First-principles data

MACE-MPA-0 (machine-learned potential) run on LaYH6O6 (P-6) finished: formation energy = -2.10 eV/atom
HSE06 run on SiGeN2O (P21) finished: computed band-gap energy = 5.44 eV
rev-vdW-DF2 run on Sb2SeTe2 (R3m), sheet, 2 layers finished: computed lowest direct band-gap energy E_dir = 0.390 eV [measured: bulk Sb2SeTe2 (R-3m): band gap = 0.34 eV (296 K, optical transmission)]
r²SCAN run on rhodochrosite (MnCO3) (R-3c), neutral C vacancy, 40-atom cell finished: net magnetic moment of the simulation cell (spin only) = 2 Bohr magnetons, maximum local spin moment = 4.567 Bohr magnetons
HSE06@PBE run on SiO2 (silicon(IV) oxide) (Cc), (010) surface plane, 13.2 Å thick film finished: computed lowest direct band-gap energy E_dir = 3.500 eV [measured: bulk SiO2 (P42/mnm): optical gap = 8.75 eV (single crystal, 290 K, optical absorption threshold)]
LDA run on MoTa3 (P4/mmm) finished: DOS within ~0.4 eV of EF = 1.021 states/eV per atom, mixing energy relative to Mo and Ta in the Im-3m structure = -73.16 meV/atom
r²SCAN run on SiSn (Fm-3m) finished: K0 = 74 GPa
PBE+D3 run on Al3In2As3P2 (Imm2) (remark: doubtful: it includes the strain energy of another functional's geometry) finished: formation energy = -0.42 eV/atom
r²SCAN+D3(BJ) run on 1T-stannic selenide (P-3m1), two-dimensional crystal, 3-layer-thick film finished: ionization potential (IP) = 6.29 eV
r²SCAN run on CuBiSeO(100) surface (P4/nmm), 7.9 Å thick film finished: conduction band minimum below the vacuum level = 3.68 eV
rVV10 run on Ge2As2Te5 (P-3m1), neutral Te vacancy (next to 3 As), 36-atom cell finished: mean radial displacement of the defect's first coordination shell (positive outward) = -0.028 Å, maximum change in position of a host atom = 0.291 Å
PBEsol run on HfZrTa2Nb2V2C8 (R3m) finished: formation energy = -0.67 eV/atom
LDA run on Al2GaInO6 (Cm), Zn_{Al} defect (site 2 of 2), 1 in every 6 substituted finished: computed max. energy gap near EF = 2.625 eV, computed E_LUMO − E_HOMO = 0.000 eV
LDA run on GeBi2Sb2Te7 (P3m1), Ti_{Sb} defect (site 2 of 2), 1 in every 6 substituted finished: computed max. energy gap near EF = 0.340 eV, computed E_LUMO − E_HOMO = 0.000 eV
HSE06 run on wurtzite aluminium arsenide(11-20) surface (P63mc), 4.0 Å thick film finished: ionization potential (IP) = 6.19 eV [measured: AlAs (F-43m): ionisation energy = 6 eV]
SevenNet-0+D3(BJ) (machine-learned potential) run on Ga3Al2InN6 (P31m) finished: formation energy = -0.82 eV/atom
r²SCAN+D3(BJ) run on Pt2SSe3 (Pm), sheet, 1 layer (remark: doubtful) finished: ionization potential (IP) = 6.24 eV
HSE06@PBE run on ZnSiN2 (P3m1), (11-20) surface, 7.7 Å film finished: computed band-gap energy = 2.42 eV
PBEsol run on CuTa(11-20) surface (R-3m), 9.7 Å thick film finished: surface energy = 2.16 J/m²
PBE run on Cd2ZnS3 (I-4m2), (100) surface, 8.1 Å film finished: computed band-gap energy = 1.75 eV
HSE06@PBE run on GaInP2 (P3m1) finished: computed band-gap energy = 1.41 eV [measured: Ga0.5In0.5P (alloy, F-43m): band gap = 1.9 eV (298 K, direct, random alloy (disordered Ga/In))]
r²SCAN run on Pt2TiZrSi2 (Pmn21), Ge_{Si} defect (next to 4 Pt, 3 Ti and 2 Zr), 1 in every 8 substituted finished: energy of substitution = 0.59 eV
rev-vdW-DF2 run on Pd2Te2SeS (Pm) finished: DOS within ~0.4 eV of EF = 0.428 states/eV per atom
MACE-MPA-0 (machine-learned potential) run on Al2TiScO6 (R3) finished: VRH shear modulus G = 92.52 GPa, E_Hill = 237.8 GPa, max. Γ phonon freq. (computed cell) = 687.1 cm^-1